First-principles data

According to PET-OMAD-S (machine-learned potential), ZnCdMgTe3 (No. 156) has an energy of formation of -0.5 eV/atom.
According to optB88-vdW, InB3N4 (Imm2) has an energy of formation of -0.2 eV/atom.
At the RPBE level, Mo5Ti3CN7 (No. 8) (remark: doubtful: it includes the strain energy of another functional's geometry) shows an energy of formation of -0.6 eV/atom.
At the DFT-PBE level, Mg2HgSeTe2 (No. 119) shows an energy of formation of -0.7 eV/atom.
According to DFT-r2SCAN, In2Ca2O5 (No. 25) has an energy of formation of -2.3 eV/atom.
At the PET-OMAD-S (machine-learned potential) level, MgGeSi (No. 160) shows an energy of formation of 0.0 eV/atom.
According to PBE+U, InCr2Mo4O17 (No. 164) has an energy of formation of -1.9 eV/atom.
According to DFT-PBE, Fe9SrSi5 (No. 194) has an energy of formation of -0.3 eV/atom.
At the WC level, GeBiSbTe4 (No. 119) shows an energy of formation of 0.0 eV/atom.
At the PBE+U level, Mn4Cs2O9 (No. 122) shows an energy of formation of -1.7 eV/atom.
According to DFT-PBE, YNiAl4 (Cmcm) has an energy of formation of -0.6 eV/atom. Measurements on YNiAl4 (Cmcm) find a formation enthalpy of -0.5649 eV/atom (high-temperature direct synthesis calorimetry).
According to DFT-r2SCAN, InAl2GaAs3Sb (P1) has an energy of formation of -0.4 eV/atom.
According to MACE-MPA-0 (machine-learned potential), Al5InN6 (No. 156) has an energy of formation of -1.2 eV/atom.
At the DFT-PBE level, GeSnO3 (No. 221) shows an energy of formation of -0.8 eV/atom.
At the r2SCAN+D3(BJ)-ATM level, Pt3NbSSe7 (No. 6) (remark: doubtful: it relaxed to a cell whose proportions differ from the given one's by over 8%) shows an energy of formation of -0.5 eV/atom.
According to DFT-PBE, Sr2HfRuO6 (C2/m) has an energy of formation of -2.6 eV/atom.
According to DFT-PBE, HfKCsF6 (No. 156) has an energy of formation of -3.4 eV/atom.
According to DFT-PBE, SnZrPb2O6 (No. 99) has an energy of formation of -1.9 eV/atom.
According to DFT-PBEsol, Zn3SeTe2 (I-4m2) has an energy of formation of -0.5 eV/atom.
According to DFT-PBE, SnYb3O (No. 221) has an energy of formation of -1.5 eV/atom.
At the DFT (LDA) level, SnCd2ZnO5 (No. 156) (remark: doubtful: it includes the strain energy of another functional's geometry) shows an energy of formation of -1.4 eV/atom.
According to SevenNet-0 (machine-learned potential), NiIrSi2 (No. 31) (remark: doubtful: it relaxed to a cell whose proportions differ from the given one's by over 8%) has an energy of formation of -0.6 eV/atom.
According to DFT-PBE, Ti2CaBaO6 (No. 25) has an energy of formation of -3.1 eV/atom.
At the PET-OMat-S (machine-learned potential) level, AlMn4CuSe8 (No. 216) shows an energy of formation of -0.5 eV/atom.
According to DFT-PBEsol, AlScN2 (No. 123) has an energy of formation of -1.5 eV/atom.
According to MACE-MPA-0 (machine-learned potential), GaAlLa2O6 (No. 123) has an energy of formation of -3.1 eV/atom.
According to DFT-PBEsol, SnNaClBr2 (No. 123) has an energy of formation of -1.2 eV/atom.
At the DFT-PBE level, Sn2CGe (No. 25) shows an energy of formation of 0.6 eV/atom.
According to DFT-PBEsol, SnPtBa (No. 187) has an energy of formation of -0.7 eV/atom.
According to DFT-PBE, In2Fe (No. 69) has an energy of formation of 0.1 eV/atom.
According to PBE+D2, Nb2Se5 (No. 12) has an energy of formation of -0.3 eV/atom.
According to DFT-r2SCAN, K2Na2OBr2 (I4/mmm) (remark: doubtful: it includes the strain energy of another functional's geometry) has an energy of formation of -1.6 eV/atom.